Simulation summary

Ti2BiSb3 (No. 42) | DFT (PBEsol) | volume: 22 Å³ per atom
KRb3Li4Te4 (No. 2) | PBEsol+D4 | volume: 30 Å³ per atom
rocksaline MgMoN2 | MACE-MPA-0 (machine-learned potential) | volume: 10 Å³ per atom [experiment: volume = 9.68 Å³/atom (298 K, diffraction)]
Pb2CdSnTe4 (No. 2) | r2SCAN meta-GGA | volume: 33 Å³ per atom
NiAl3 (Pmmm) | PET-OMAD-S (machine-learned potential) | volume: 14 Å³ per atom
FeAlSi2 (No. 63), under uniaxial strain of +1.5% in the [001] direction | DFT (PBEsol) | volume: 13 Å³ per atom
Fe2PdNi5 (No. 47) | SevenNet-0 (machine-learned potential) | volume: 12 Å³ per atom
La4PdO7 (No. 12), under uniaxial strain of -4.5% in the [100] direction | r2SCAN meta-GGA | volume: 15 Å³ per atom [experiment: unstrained La4PdO7 (C2/m): volume = 15.51 Å³/atom (diffraction)]
CoPd4Ni2Cu (No. 99) | HSE06 hybrid DFT (remark: doubtful: the cell isn't fully relaxed) | volume: 14 Å³ per atom
GaAl3N2Sb2 (Pm) | r2SCAN+rVV10 | volume: 18 Å³ per atom
CsNaMgCdBi2 (No. 25) | MACE-MPA-0 (machine-learned potential) | volume: 37 Å³ per atom
V5Al2C3 (R-3m) | r2SCAN meta-GGA | volume: 11 Å³ per atom
Cs4Mg2Cd2BiSb3 (Fmm2), at 1.5 GPa | MACE-MPA-0 (machine-learned potential) | volume: 36 Å³ per atom
Ti2VSSe5 (P3m1) | rev-vdW-DF2 | volume: 20 Å³ per atom
HgCdSeTe (R3m) | DFT (PBEsol) | volume: 32 Å³ per atom
Cs2YScTe4 (No. 164) | HSE06 hybrid DFT | volume: 38 Å³ per atom
Lu2Pt5Si2 (No. 123) | r2SCAN meta-GGA | volume: 17 Å³ per atom
Hf3Ge2 (No. 127) | HSE03 | volume: 19 Å³ per atom
Ba2SnGeO6 (No. 123), biaxial ε∥ = +1.2%, (001) plane | rSCAN | volume: 13 Å³ per atom
Fe2Co5Ni5 (No. 12), biaxial ε∥ = -0.5%, (010) plane | PET-OMat-S (machine-learned potential) | volume: 11 Å³ per atom
LaSiNbO6 (No. 163) | TM | volume: 13 Å³ per atom
Mn3B4 (Immm) | DFT (PBEsol) | volume: 8 Å³ per atom [experiment: volume = 8.24 Å³/atom (diffraction)]
Ga4Al3SbAs6 (R3m) | SevenNet-l3i5+D3(BJ) (machine-learned potential) | volume: 24 Å³ per atom
BaAuSn (No. 47) | SG4 | volume: 30 Å³ per atom
SrNiRuGe2 (No. 119) | PET-OMat-S (machine-learned potential) | volume: 19 Å³ per atom
LaTa2Ge2 (I4/mmm), +0.75% biaxial strain in the (100) plane | r2SCAN meta-GGA | volume: 21 Å³ per atom
C20H17ClN2O4 (No. 1), under 4 GPa pressure | r2SCAN+D3(BJ) | volume: 8 Å³ per atom [experiment: C20H17ClN2O4 (P1) at ambient pressure: volume = 10.29 Å³/atom (296 K, diffraction)]
TaNb2Mo4 (R3m) | DFT (PBEsol) | volume: 17 Å³ per atom
MgZrCoIn (No. 216) | SevenNet-0 (machine-learned potential) | volume: 18 Å³ per atom
Ni7Ge (P-6m2) | SevenNet-l3i5 (machine-learned potential) | volume: 11 Å³ per atom
Na4CdAs2 (No. 166), biaxial ε∥ = +1.2%, (0001) plane | SevenNet-0 (machine-learned potential) | volume: 30 Å³ per atom
LaYO3 (No. 148), under 9 GPa pressure | AM05 | volume: 15 Å³ per atom